{"compound": "orthorhombic boron nitride", "space_group": "Fmm2", "system": "+2% biaxial (010) strain at constant perpendicular cell length", "method": "rev-vdW-DF2", "average of the two in-plane principal stresses (tension taken as positive) [GPa]": 19.57}
{"compound": "tetragonal RbF₂ (rubidium fluoride)", "space_group": "I4/mmm", "system": "+2% [100] uniaxial strain", "method": "r2SCAN+D4", "V/N [A^3/atom]": 18.6}
{"compound": "tetragonal Mg₂AgGaTe₄ (magnesium silver gallium telluride)", "space_group": "I4̄2m", "method": "PBEsol", "ΘD (elastic) [K]": 178.5}
{"compound": "tetragonal Ba-Ca-Mg compound BaCaMg", "space_group": "I4mm", "system": "(110) in-plane biaxial strain of +1%", "method": "r2SCAN", "lowest optical phonon frequency at Γ (imaginary shown as negative) [cm⁻¹]": 84.40}
{"compound": "fluorite-type platinum dialuminide", "space_group": "Fm3̄m", "system": "+2.4% [111] uniaxial strain", "method": "MEAM (force field)", "V/N [A^3/atom]": 17.9, "measured": "unstrained PtAl2 (Fm-3m): volume = 17.20 Å³/atom (diffraction)"}
{"compound": "orthorhombic Zr-Ta-Ir-Rh compound Zr₆Ta₃IrRh₂", "space_group": "Cmmm", "method": "LDA", "density of states N(E) averaged over approximately EF ± 0.4 eV [states/eV per atom]": 0.913}
{"compound": "cubic Nb-Ni-Pt compound Nb₆NiPt", "space_group": "Pm3̄", "method": "PET-OMat-S (machine-learned potential)", "lowest optical phonon frequency at Γ (imaginary shown as negative) [cm⁻¹]": 114.2}
{"compound": "tetragonal Ir-Ga-Al compound Ir₄Ga₃Al", "space_group": "P4/mmm", "method": "PET-OMat-S (machine-learned potential)", "remark": "without LO-TO splitting", "top zone-centre optical mode [cm⁻¹]": 348}
{"compound": "chalcopyrite magnesium silicon nitride", "system": "at 10 GPa", "method": "PBEsol", "lowest optical phonon frequency at Γ (imaginary shown as negative) [cm⁻¹]": 302.4, "lattice thermal conductivity at room temperature, averaged over x, y and z [W m⁻¹ K⁻¹]": 65.98, "lattice thermal conductivity κ⊥ (normal to c) at room temperature [W m⁻¹ K⁻¹]": 69.56, "lattice contribution to the c-axis thermal conductivity at room temperature [W m⁻¹ K⁻¹]": 58.80, "Tr(κL)/3 at room temperature with zero isotopic mass variance [W m⁻¹ K⁻¹]": 70.20, "measured": "MgSiN2 (Pna21) at ambient pressure: thermal conductivity = 21.9 W/(m K) (ceramic), thermal conductivity = 23 W/(m K) (polycrystal, 300 K)"}
{"compound": "tetragonal In-Sc-Os compound In₃Sc₂Os", "space_group": "P4/mmm", "method": "r2SCAN", "remark": "without LO-TO splitting", "top zone-centre optical mode [cm⁻¹]": 298}
{"compound": "hexagonal TiCoGe (titanium cobalt germanide)", "space_group": "P6̄2m", "system": "-1.2% [112̄0] uniaxial strain", "method": "PET-OMat-S (machine-learned potential)", "V/N [A^3/atom]": 13.7}
{"compound": "monoclinic Mo₂WSTe₃Se₂", "space_group": "Cm", "system": "(001) in-plane biaxial strain of +3%", "method": "HSE06", "calculated lowest direct bandgap [eV]": 1.381}